Simulation summary

Calculations on a TiCu2Al4(11-20) slab (R3m) (film 4.2 angstroms in thickness) with HSE06 yield a calculated band-gap energy of 0.00 eV. Calculations on a ScNbRuRh(1 1 0) slab (F-43m) (film 8.9 angstroms in thickness) with HSE06 yield a calculated band-gap energy of 0.00 eV. Calculations on ordered In0.75Ga0.25As0.5Sb0.5 (Amm2) with GAM yield a calculated band-gap energy of 0.00 eV. Calculations on a Mg3Sc4Cu(1 1 0) slab (P4/mmm) (film 6.9 angstroms in thickness) with r²SCAN+D3(BJ) yield a calculated band-gap energy of 0.00 eV. Calculations on ordered Hg0.75Zn0.25Te (Pc) with HSE06 yield a calculated band-gap energy of 0.37 eV. Calculations on a FeCoSi(10-10) slab (P-62m) (film 5.1 angstroms in thickness) with HSE06 yield a calculated band-gap energy of 0.00 eV. Calculations on the (110) surface of AuInSn (F-43m) (4.7 Å film) with HSEsol+SOC yield a calculated band-gap energy of 0.00 eV. Calculations on a V3Cu(1 0 0) slab (Cmmm) (film 9.2 angstroms in thickness) with HSE06 yield a calculated band-gap energy of 0.00 eV. Calculations on Zr4Pt4SnGeSi2 (Pm) with HSE06 yield a calculated band-gap energy of 1.53 eV. Calculations on an YAuBi2(1 0 0) slab (P4/nmm) (film 9.2 angstroms in thickness) with r2SCAN yield a calculated band-gap energy of 0.00 eV. Calculations on Sc4FeRh3 (I4/mmm) with HSE06 yield a calculated band-gap energy of 0.00 eV. Calculations on the (101) surface of Ti5Sb3 (I4/mcm) (7.2 Å film) with LDA yield a calculated band-gap energy of 0.00 eV. With WC, we obtain for a TlF(0 1 0) slab (Pmmn) (film 13.3 angstroms in thickness) a calculated band-gap energy of 3.28 eV. Calculations on ZrReSe4 (C2/m) with HSE06 yield a calculated band-gap energy of 0.00 eV. Calculations on Ti3NbS8 (P-3m1) with rev-vdW-DF2 yield a calculated band-gap energy of 0.00 eV. With HSE06, we obtain for a (001)-oriented film of ScHfAg (thickness ≈ 12 Å, indexed as {001} in the underlying tetragonal cell, Li substituted for the outermost Sc) a calculated band-gap energy of 0.00 eV. Calculations on rock salt NaBr with HSE06@PBE yield a calculated band-gap energy of 5.32 eV. When NaBr (Fm-3m) is measured, the band gap is 7.1 eV. Calculations on a SrSn2Se3(0 1 0) slab (Pmc2_1) (film 11.0 angstroms in thickness) with r2SCAN yield a calculated band-gap energy of 1.37 eV. With HSE06, we obtain for Mg2Cd3STe4 (Cm) a calculated band-gap energy of 2.02 eV. With HSE06, we obtain for a TaNb2O6(0 0 1) slab (P4_2/mnm) (film 17.5 angstroms in thickness) a calculated band-gap energy of 0.00 eV. With HSE12s, we obtain for full-Heusler NbNi2Sn a calculated band-gap energy of 0.00 eV. Experiment gives NbNi2Sn (Fm-3m) a band gap of 0 eV (Heusler, a metal, no gap). Calculations on a NbNiAs(1 0 0) slab (Pnma) (film 12.5 angstroms in thickness) with HSE06 yield a calculated band-gap energy of 0.00 eV. Calculations on a (100)-oriented film of Co3PtNi2 (thickness: approx. 11 Å, indexing: ordered cell) with HISS yield a calculated band-gap energy of 0.00 eV. Calculations on Na2AgI2Cl (Immm) with LDA yield a calculated band-gap energy of 2.05 eV.